DFT results

Compound  Symmetry  Case  Method  Remark  Result  experiment
Ti2NbGe2 (111) surface  P4/mbm  -  r²SCAN  -  WF 4.27 eV  -
ordered BaSn0.125Ge0.875O3  P1  -  DD-RSH-CAM with spin-orbit coupling  -  theoretical VBM–CBM gap 7.22 eV  -
michenerite (BiPdTe)  -  -  r2SCAN+rVV10  -  modulus of elasticity in shear 32 GPa; Young's modulus (Y) 84 GPa  -
Mg2MnNb2O8  C2/c  -  r2SCAN+U  -  theoretical VBM–CBM gap 2.89 eV  -
TmAuW2O8  P2/c  -  an optimally tuned hybrid  4f levels left out  theoretical VBM–CBM gap 2.90 eV  -
Ti2Rh5Al  Pbam  -  r²SCAN  -  net spin moment 0.00 μB/atom  -
CsAsSe3  P21  -  r2SCAN+rVV10  -  B_0 17 GPa  -
L-Mg2NF  -  -  HSE  -  atomic volume 10.9 A^3/atom  volume 11.00 Å³/atom (diffraction)
Ti3Al2O (110) surface  P4132  -  r²SCAN  -  WF 4.04 eV  -
V5Ge3  P63/mcm  -  r2SCAN+rVV10  -  volumetric mass density 6.93 g/cm3; signed distance to the hull of all other phases (positive above) 43 meV per atom; E_coh per atom 5.01 eV per atom; total density of states (TDOS) at E_F 0.67 per eV per atom  -
Sc4InTe6  Cmcm  -  r2SCAN+rVV10  -  formation energy per atom -1.22 eV per atom  -
MnPtAl  P63/mmc  -  r²SCAN  -  largest site-resolved magnetic moment 3.96 μB; magnetization 1.05 T; magnitude of the spin polarization at the Fermi level 1 %; ferromagnetic stabilization energy relative to the lowest competing magnetic order 5 meV per magnetic atom  -
Sr4RuO6 (11-20) surface  R-3c  -  r²SCAN  on (11−20), C next to Sr, H to O and Sr  r2SCAN activation energy for dissociation of adsorbed CH4 0.90 eV; DFT-r2SCAN reaction barrier for CH4 dissociation starting from the free molecule and clean surface 0.718 eV; CH4 dissociation TS energy (r2SCAN) 0.72 eV  -
ScMg5  Cmmm  (131) surface  r²SCAN  -  WF 3.77 eV  -
HfTaVN  P4/nmm  -  r²SCAN  -  B_0 226 GPa  -
Sr3AlO4F  I4/mcm  -  HSE  -  theoretical smallest valence-to-conduction band separation at the same k-point 6.30 eV  -
Ga4GeSb2Se  I-42m  interstitial Cl  the study of a defect (r2SCAN, against HSE06's band edges)  -  defect formation energy at mid-gap under the most favorable growth conditions 2.70 eV; formation energy of the interstitial with the Fermi level at midgap, referenced to the pure element 0.89 eV  -
Zr3ZnN  Cmcm  (010) surface, slab: large  r²SCAN  -  fluorine adsorption energy calculated with the r²SCAN functional -2.444 eV  -
ordered Mg0.25Zn0.75Te  I-42m  -  derived from HSE06, and from the study of doping limits (r2SCAN, against HSE06's band edges)  -  energy difference between the n-type and p-type doping limits 2.29 eV  -
L21 Ni2ZrGa (110) surface  -  -  r²SCAN  on (110), N next to Zr, H to Ni and Zr  r2SCAN activation energy for dissociation of adsorbed NH3 0.83 eV; E_FS(NH3 dissociation, adjacent fragments, r²SCAN) -2.20 eV; NH3 dissociation TS energy (r2SCAN) -0.419 eV  -
VNi2Ir (213) surface  I-4m2  spin polarisation off  r²SCAN  -  surface energy σ 2.82 J m-2  -
ordered Cd0.25Zn0.75Te  P-43m  F_i center  r2SCAN+rVV10  may include the filling of a band  binding energy of a single interstitial F atom 1.96 eV  -
Hf5Si3N  P63/mcm  C_i center  r²SCAN  -  binding energy of a single interstitial C atom -1.24 eV; relaxation volume of one C interstitial 8.1 Å3; Δμ_tot of the cell upon incorporation of a single C atom 0.00 μB  -
BaGe2O5  Cmce  Y_Ba center  a hydrogen-like model (on r2SCAN's band mass)  a hydrogen-like estimate  HSE06 donor ionization energy 0.02 eV; HSE06 trap depth of the deepest defect level, relative to the nearest band edge 0.02 eV  -